DFT results

Within hybrid DFT (HSE06), InGa2Al (No. 166) is found to have a volume of 20.2 A^3/atom.

ZrRuRh2B (No. 123) was studied in DFT-PBEsol, where its volume equals 13.6 A^3/atom.

Within rMS-RPBEl, LuNi4Al (No. 216) is found to have a volume of 13.2 A^3/atom.

Within SevenNet-l3i5 (machine-learned potential), RbNbSe3 (Cmc21) is found to have a volume of 30.3 A^3/atom.

Zn2SbTe (No. 187) was studied in DFT (r2SCAN), where its volume equals 23.1 A^3/atom.

Within MACE-MPA-0 (machine-learned potential), Pb2Sn2HgS5 (No. 8) (ε_biax = +1.5% in the (010) plane) is found to have a volume of 27.0 A^3/atom.

Ag2S (No. 19) was studied in DFT-PBEsol, where its volume equals 17.4 A^3/atom. In experiments on Ag2S (P21/c), the volume is 18.90 Å³/atom (diffraction).

Within revTPSS, SnB2TiO6 (No. 148) is found to have a volume of 11.2 A^3/atom.

CuAlS2 (P42/m) was studied in optPBE-vdW, where its volume equals 24.1 A^3/atom. In the lab, CuAlS2 (I-42d) shows a volume of 18.38 Å³/atom (diffraction).

Within DFT-PBEsol, BaCaBiF (No. 129) is found to have a volume of 29.5 A^3/atom.

Cu5NiCo2 (No. 139) was studied in DFT-PBEsol, where its volume equals 11.0 A^3/atom.

Within PET-MAD-S 1.6 (machine-learned potential), ZrTiO4 (No. 5) (ε_biax = +1.5% in the (001) plane) is found to have a volume of 13.1 A^3/atom.

Within DFT-PBEsol, AlSc2Hf (No. 123) is found to have a volume of 20.7 A^3/atom.

Within r²SCAN+D3(BJ), CaBiS2Br (No. 12) is found to have a volume of 26.9 A^3/atom.

RuNi3Al4 (P4/mmm) was studied in HISS, where its volume equals 12.0 A^3/atom.

Within hybrid DFT (HSE06), Sc3AlN4 (No. 139) is found to have a volume of 10.7 A^3/atom.

TiSiC2 (No. 186) was studied in PET-OMAD-S (machine-learned potential), where its volume equals 11.6 A^3/atom.

Mo3Ru (No. 223) was studied in hybrid DFT (HSE06), where its volume equals 15.0 A^3/atom.

Within SevenNet-l3i5 (machine-learned potential), Ca2Ir3As (No. 166) is found to have a volume of 18.3 A^3/atom.

Within DFT-PBEsol, NiPdIn4 (No. 123) is found to have a volume of 20.3 A^3/atom.

Within DFT (LDA), SrMgIn2 (No. 225) is found to have a volume of 25.5 A^3/atom.

Within DFT-PBEsol, CsRbLi3I5 (Cm) is found to have a volume of 36.2 A^3/atom.

Within WC, Mg2Si (Fm-3m) is found to have a volume of 21.1 A^3/atom. Experimentally, it has a volume of 21.22 Å³/atom (diffraction).

Within AM05, Mg2CdHgSe4 (No. 82) is found to have a volume of 27.6 A^3/atom.

Within r²SCAN+D3(BJ)-ATM, AlGaSi2O6 (No. 157) is found to have a volume of 11.3 A^3/atom.

Within vdW-DF2, AuF2 (No. 64) (-1% uniaxial deformation along [001]) is found to have a volume of 15.9 A^3/atom.

MoB3 (No. 166) was studied in PET-MAD-S 1.6 (machine-learned potential), where its volume equals 9.1 A^3/atom.

Li2SrO2 (P-3m1) was studied in DFT-PBEsol, where its volume equals 11.8 A^3/atom.

Within rev-vdW-DF2, SnO (No. 31) is found to have a volume of 19.1 A^3/atom. In experiments on SnO (P4/nmm), the volume is 17.48 Å³/atom (diffraction).

Within hybrid DFT (HSE06), AuIn (No. 62) is found to have a volume of 21.3 A^3/atom.

Within hybrid DFT (HSE06), ScRh2CuB (No. 123) is found to have a volume of 13.4 A^3/atom.

Within PET-OMAD-S (machine-learned potential), Ge4SnS3Se2 (No. 44) is found to have a volume of 21.4 A^3/atom.